Computed values

PBEsol+D3(BJ) gives BaLi$_{2}$Se$_{2}$ in I4/mmm, No. 139 a volume of 21.4 Å3/atom.
DFT (LDA) gives Al$_{5}$V in P6$_{3}$22, No. 182 a volume of 14.6 Å3/atom.
DFT-r2SCAN predicts that Au$_{2}$Y$_{3}$Si in P4/mmm, No. 123 has a volume of 22.7 Å3/atom.
PET-MAD-S 1.6+D3(BJ) (machine-learned potential) predicts that ZrSe$_{2}$ in I$\bar{4}$2d, No. 122 has a volume of 31.9 Å3/atom.
DFT-PBEsol gives Zn$_{2}$AgMg in I4/mmm, No. 139 a volume of 15.7 Å3/atom.
DFT-PBEsol predicts that MoTaN in P4/nmm, No. 129 has a volume of 12.1 Å3/atom. In experiments on MoTaN (P4/nmm), the volume is 12.34 Å³/atom (diffraction).
DFT (LDA) gives ZnMnNiSr in R3m, No. 160 a volume of 19.3 Å3/atom.
PET-OMat-S (machine-learned potential) predicts that Li2Ge2AsP in Pm has a volume of 19.5 Å3/atom.
rev-vdW-DF2 gives NbZrGe$_{2}$Sb$_{2}$ in P4mm, No. 99 a volume of 20.7 Å3/atom.
MS0 predicts that Pt$_{2}$YCa in P4/mmm, No. 123 (+0.75% uniaxial strain along [001]) has a volume of 21.2 Å3/atom.
DFT-r2SCAN gives SrBaB$_{2}$S$_{5}$ in P1, No. 1 a volume of 26.9 Å3/atom.
DFT (LDA) gives Hf$_{2}$YN$_{3}$ in P$\bar{3}$m1, No. 164 a volume of 12.0 Å3/atom.
DFT-PBEsol gives Hf$_{4}$CB$_{3}$ in P4/mmm, No. 123 a volume of 13.3 Å3/atom.
DFT-HSE06 gives YTlSSe in P-6m2 (-3.6% uniaxial strain along [0001]) a volume of 27.2 Å3/atom.
CHGNet 0.3.0+D3(BJ) (machine-learned potential) gives Sn$_{2}$S$_{3}$Se in P$\bar{1}$, No. 2 (-0.8% biaxial strain in the (100) plane) a volume of 22.9 Å3/atom.
r2SCAN+rVV10+SOC gives CaPdCu in Imma a volume of 17.4 Å3/atom.